Computed values

Calculations on Fe13Zn3 in Pm-3m with r²SCAN yield a heat of formation of 0.02 eV atom⁻¹.
With r²SCANh, we obtain for Rb2TeS4 in No. 14 a mean atomic volume of 33.7 A^3/atom.
With G0W0 from r²SCAN (with r²SCAN's spin-orbit coupling added), we obtain for HgGa4As4Se in No. 8 a calculated E_g^dir (G0W0+SOC) of 0.86 eV and a calculated G₀W₀+SOC gap difference E_g(direct) − E_g(fundamental) of 0.00 eV.
Calculations on CaNiN in P42/mmc with a learned potential, at 300 K with vibrations, on a structure that the potential relaxed and DFT didn't yield a finite-temperature volume V at 300 K (MLIP, vibrations included) of 14.94 A^3/atom. When CaNiN (P42/mmc) is measured, the volume is 14.98 Å³/atom (diffraction).